Calculated properties

Calculations on chalcopyrite ZnGeAs2 [I-42d] with DFT-LDA yield a volume of 22.1 Å³/atom. In the lab, ZnGeAs2 (I-42d) shows a volume of 22.40 Å³/atom (diffraction).
Calculations on the (11-20) face of NaBeP [P-6m2] (d_slab = 14.6 Å) with HSE06 hybrid DFT yield an ionization energy of 4.30 eV.
Calculations on a (100) slab of FePt8 (parent-cubic {110} orientation, thickness of about 8 Å, with replacement of the outermost platinum by silver) with SCAN+rVV10 yield a density of states within about 0.2 eV of the Fermi level of 0.549 states/eV per atom, a spin polarisation near the Fermi level of -17.57 % and a largest spin moment on one atom of 3.487 μB.
Calculations on the (010) face of Sc6GeS5 [C2/m] (d_slab = 5.5 Å) with r2SCAN+SOC yield a density of states within about 0.2 eV of the Fermi level of 0.383 states/eV per atom.
Calculations on the (100) face of In3P2As [Pmn21] (d_slab = 4.2 Å) with TASK yield an ionization energy of 5.53 eV.
With HSE06 hybrid DFT, we obtain for the (100) face of Sr2MgSb2 [Cmc21] (d_slab = 7.1 Å) a computed smallest direct gap of 0.762 eV.
Calculations on the neutral germanium vacancy (V(Ge)) (site 11 of 11) in SnGe11 [Pm] (Sn-rich limit, 24-atom supercell) with HSE06 hybrid DFT (remark: doubtful: it includes the strain energy of another functional's geometry) yield a defect formation energy of 2.78 eV.
With r2SCAN meta-GGA, we obtain for NaLiMgTe2 [Cm] a bulk modulus of 25 GPa.
With rVV10, we obtain for Sc2PTe2 [R-3m] a bulk modulus of 39 GPa.
Calculations on an indium dopant on a magnesium site (In(Mg)) in CaMgGa2 [Fm-3m] (site fraction 1/8) with LAK (remark: doubtful: it includes the strain energy of another functional's geometry) yield a substitution energy of 0.36 eV.
With rVV10, we obtain for the (0001) face of CoNi2 [P-3m1] (d_slab = 18.0 Å) (remark: doubtful: it includes the strain energy of another functional's geometry) a surface energy of 2.05 J/m2.
With SCAN+rVV10, we obtain for the (110) face of CaIr2Sn2 [P4/nmm] (d_slab = 8.7 Å) a density of states within about 0.2 eV of the Fermi level of 0.540 states/eV per atom.
Calculations on KAuI4 [P21/c] with HSE06 hybrid DFT yield a computed band gap of 1.10 eV.
With MGGAC, we obtain for Au3Sn2Ge2 [C2/m] a density of states within about 0.2 eV of the Fermi level of 0.316 states/eV per atom.
Calculations on the (101) face of Zr4Ag [I4/mmm] (d_slab = 9.4 Å) with PET-OMat-S (machine-learned potential) yield a surface energy of 1.62 J/m2.
Calculations on the (110) face of ordered PbS0.6Se0.4 [C2/m] (d_slab = 8.0 Å) with EV93 yield an electron affinity of 2.98 eV.